DFT results

Calculations on Bi2 Cr1 Se6 Tl3 (C2/m) with r²SCAN+rVV10 shifted to the HSE06 gap yield a n (λ = 589 nm, E at 30° to c) of 4.60, a refractive index for 589 nm light polarised parallel to the b-axis of 4.66 and an index of refraction at 47° to the a-axis for a wavelength of 589 nm of 4.70.
With r²SCAN, we obtain for Mn3P (I-4) a net spin moment of 0.00 μB/atom.
With r²SCAN+rVV10, we obtain for C₁₂H₂₆N₈O₁₀Pt (P1̄) a Bader partial charge averaged over Pt sites of 0.83 e, a Bader partial charge averaged over C sites of 0.49 e, a Bader partial charge averaged over O sites of -0.83 e, a Bader partial charge averaged over N sites of -0.72 e and a Bader partial charge averaged over H sites of 0.28 e.
Calculations on Eu1 O4 P1 Rb1 (Pnma) with r²SCAN yield an average Bader volume of Rb of 21.4 Å^3, an average Bader volume of Eu of 18.7 Å^3, an average Bader volume of P of 2.8 Å^3 and an average Bader volume of O of 15.0 Å^3.
Calculations on Ag2 Al2 S6 Sn1 (C2/m) with r²SCAN yield a sulfur 3p occupation number per atom of 4.7 and an occupied S 3p band center relative to the valence band maximum of -2.37 eV.
With r²SCAN+U, we obtain for Ba2Ti2O5 (P4/mmm) a mean atomic volume of 14.4 A^3/atom.
With r²SCAN, we obtain for ZrFeP (P4/nmm) an ε2^inter(0.5 eV) of 56, an ε2^inter(0.75 eV) of 52, an ε2^inter(1 eV) of 46, an ε2^inter(1.25 eV) of 38, an ε2^inter(1.5 eV) of 30 and an ε2^inter(2 eV) of 19.
With r²SCAN, we obtain for Pd1 Rh2 Sn3 Y3 (P6̄2m) an unscreened Drude plasma energy of 3.51 eV, a lowest bare plasma energy over all polarisations of 2.59 eV, a lowest plasmon energy ħω_pl of 14.17 eV, a solar absorptance of an opaque sample of 48 %, a luminous transmittance T_lum for a 10 nm thin film of 25 % and a hyperbolic window width of 0.00 eV.
Calculations on Li3CuH4 (Pmn21) with HSE06 yield a calculated smallest valence-to-conduction band separation at the same k-point of 3.40 eV and a calculated Eg^SOC of 3.24 eV.
With r²SCAN+U, we obtain for Lu1 Mn3 O12 Ra4 (R3̄m) a heat of formation of -2.65 eV atom⁻¹.
Calculations on B3 Ta1 Zr1 (Cmcm) with r²SCAN yield an ε2^inter(0.5 eV) of 53, an ε2^inter(0.75 eV) of 38, an ε2^inter(1 eV) of 33, an ε2^inter(1.25 eV) of 28, an ε2^inter(1.5 eV) of 25 and an ε2^inter(2 eV) of 21.
With HSE06, we obtain for Cl6 Cu1 Rb2 Rh1 (Fm3̄m) a calculated smallest valence-to-conduction band separation at the same k-point of 2.05 eV and a calculated Eg^SOC of 1.46 eV.
Calculations on SrCdTi2O6 (C2/c) with r²SCAN yield a me* at 7° from the ab-plane normal of 0.69 m_e, an electron effective mass me* along the b direction of 0.84 m_e and an effective mass mn* for electrons 7° away from the a axis of 1.5 m_e.
With r²SCAN+rVV10, we obtain for Ba2 Cs3 Np1 S6 (C2/m) an average electron effective mass of 6.80 m_e.
Calculations on N2 O12 Ra3 Si6 (P3̄) with r²SCAN yield an average Bader volume of Ra of 28.2 Å^3, an average Bader volume of Si of 2.9 Å^3, an average Bader volume of O of 16.6 Å^3 and an average Bader volume of N of 15.2 Å^3.
Calculations on Al1 Ni6 Si1 (P4/mmm) with r²SCAN yield a heat of formation of -0.43 eV atom⁻¹.
Experimentally, Fe1 Na4 O4 (P-1) has an ordered moment of 3.36 μB (for Fe, 2 K, neutron powder diffraction). With r²SCAN, we obtain for Fe1 Na4 O4 (P1̄) a largest on-site spin moment (sphere-integrated) of 2.84 μ_B.
With r²SCAN, we obtain for Ge1 La2 Pd2 (C2/c) a Bader partial charge averaged over La sites of 1.41 e, a Bader partial charge averaged over Pd sites of -0.95 e and a Bader partial charge averaged over Ge sites of -0.92 e.
Calculations on Au1 Nb5 Ta2 (I4/mmm) with r²SCAN yield a wavelength of the reflectance dip of 420 nm and a reflectance at the dip minimum of 53 %.
With r²SCAN+U, we obtain for Al1 Co1 Fe1 O4 (P4₁22) an energy above the convex hull of 11 meV/atom and a mass per unit volume of 4.82 g/cm3.
Calculations on Br6 Cs2 Er1 Li1 (R3̄m) with r²SCAN+rVV10 yield a mean atomic volume of 32.9 A^3/atom.
Calculations on Ca4 Ga12 Ir1 (Im3̄m) with r²SCAN yield an absorption cross section per particle volume (C_abs/V) for a small sphere immersed in water, 400 to 700 nm of 15 μm²/μm³ and an absorption cross section per particle volume (C_abs/V) for a small sphere immersed in water, 700 to 1350 nm of 3.1 μm²/μm³.
Calculations on Ga5 Tb3 (Pnma) with r²SCAN yield a DOS at EF of 0.46 per eV per atom.
With r²SCAN, we obtain for Pt9 Ti2 Zn1 (P4/mmm) a DOS at EF of 0.54 per eV per atom.
Calculations on Ca2 La1 Pt3 (Cmmm) with r²SCAN (remark: metallic, and in good metals electrons carry most of the heat) yield a Pugh's ductility index (B/G) of 2.71, a longitudinal wave speed cL of 3.44 km/s, a transverse acoustic velocity of 1.71 km/s, a mean sound velocity vm of 1.92 km/s, a T_Debye of 204 K and a minimum phonon thermal conductivity of 0.48 W/m·K.
With r²SCAN, we obtain for Cl6 Cs2 K1 Tl3 (C2/m) a non-SOC r2SCAN band gap of 3.95 eV.
Calculations on GaSnSe (R-3m) with r²SCAN+rVV10 yield a heat of formation of -0.26 eV atom⁻¹.
Calculations on Ca3 Cu4 Zn4 (I4̄3m) with r²SCAN yield an average Bader volume of Ca of 15.2 Å^3, an average Bader volume of Cu of 17.6 Å^3 and an average Bader volume of Zn of 23.0 Å^3.
With r²SCAN+SOC, we obtain for Ca1 Li2 S4 Th1 (P2/m) a valence-band spin-splitting energy of 0.00 meV, a valence-band spin-splitting coefficient α of 0.00 eV Å, a spin-splitting energy ΔE (CB) of 0.00 meV and a coefficient α of the linear-in-k spin splitting in the conduction band of 0.00 eV Å.
With r²SCAN+rVV10, we obtain for CsTiSe3 (P-1) a cesium electric field gradient (Vzz) of 6.12 ×10²¹ V/m², an EFG asymmetry (Cs) of 0.23, an unsigned quadrupole coupling constant (QCC) of Cs of 0.508 MHz, a highest Cs NQR frequency of 0.108 MHz, a titanium electric field gradient (Vzz) of 2.11 ×10²¹ V/m² and an EFG asymmetry (Ti) of 0.70.
Calculations on I1 Te1 U1 (Pmmn) with r²SCAN+rVV10 yield an electron effective mass along the a axis of 0.38 m_e, an effective mass of electrons along the crystallographic c axis of 0.67 m_e and an electron effective mass me* along the b direction of 3.1 m_e.
Calculations on C12H8F6O3 (P-1) with r²SCAN+rVV10 yield a NN H–O separation of 0.98 angstrom, a NN C–H separation of 1.08 angstrom, a NN C–F separation of 1.34 angstrom, a smallest carbon–carbon separation d_min of 1.36 angstrom and a NN C–O separation of 1.36 angstrom.